PET-OMat-S+D3(BJ) (machine-learned potential) predicts that cubic BaCuSbSr (F-43m) has an atomic volume of 31.4 Å³/atom.

Experimentally, AsCuMg (P4/nmm) has a volume of 16.31 Å³/atom (diffraction). r2SCAN+rVV10 predicts that hexagonal AsCuMg (P63mc) has an atomic volume of 16.2 Å³/atom.

SevenNet-0 (machine-learned potential) gives monoclinic CoFe8Mn4Ni (C2) an atomic volume of 10.8 Å³/atom.

DFT-PBEsol predicts that monoclinic MnSn2Te4 (C2/m) has an atomic volume of 28.9 Å³/atom.

DFT-PBEsol gives monoclinic AuIn2Pd8 (C2/m) an atomic volume of 15.6 Å³/atom.

DFT-PBEsol predicts that V4GaPb (P4/mmm) has an atomic volume of 14.9 Å³/atom.

PET-OMat-S (machine-learned potential) predicts that tetragonal Al2NiRu2 (I4mm) has an atomic volume of 13.1 Å³/atom.

DFT-r2SCAN predicts that triclinic Cd2CsORbSe2 (P-1) has an atomic volume of 28.7 Å³/atom.

Experimentally, La2O5Pd2 (P42/m) has a volume of 14.05 Å³/atom (diffraction). DFT-r2SCAN predicts that tetragonal La2O5Pd2 (P42/m) has an atomic volume of 14.1 Å³/atom.

AM05 gives monoclinic Au2CuTe4 (C2/m) an atomic volume of 24.2 Å³/atom.

DFT-r2SCAN gives Pb4SnTe5 (Immm) an atomic volume of 34.4 Å³/atom.

PBE0 predicts that monoclinic Li2MgNa2Te4Zn (Cm) has an atomic volume of 27.3 Å³/atom.

DFT-r2SCAN predicts that trigonal CuMgP2Y (P3m1) has an atomic volume of 18.9 Å³/atom.

PET-MAD-S 1.6 (machine-learned potential) gives monoclinic AlPt6Y2 (C2/m) an atomic volume of 18.0 Å³/atom.

DFT-r2SCAN predicts that monoclinic Nb6Ta2Ti (C2/m) has an atomic volume of 17.9 Å³/atom.

DFT-PBEsol gives Ag2GeSTe2 (Cmc21) an atomic volume of 27.0 Å³/atom.

PET-MAD-S 1.6+D3(BJ) (machine-learned potential) predicts that rhombohedral O8Pb2SrV2 (R-3m) has an atomic volume of 14.2 Å³/atom.

DFT-r2SCAN predicts that tetragonal NbTa4W5 (P4/mmm) has an atomic volume of 16.8 Å³/atom.

r2SCAN+D3(BJ) gives monoclinic Al2As2InN (Cm) an atomic volume of 19.1 Å³/atom.

r2SCAN+rVV10 gives Cd5S4Te (I-4m2) an atomic volume of 26.8 Å³/atom.

PET-MAD-S 1.6+D3(BJ) (machine-learned potential) gives SnGe2Se6 (C2/c) an atomic volume of 27.9 Å³/atom.

DFT-r2SCAN gives cubic GaPdV6 (Pm-3) an atomic volume of 13.6 Å³/atom.

MACE-MPA-0 (machine-learned potential) gives AlBiS2 (P-1) an atomic volume of 22.4 Å³/atom.

SevenNet-0 (machine-learned potential) predicts that monoclinic Ge4Ti3Zr2 (P21/c) has an atomic volume of 17.4 Å³/atom.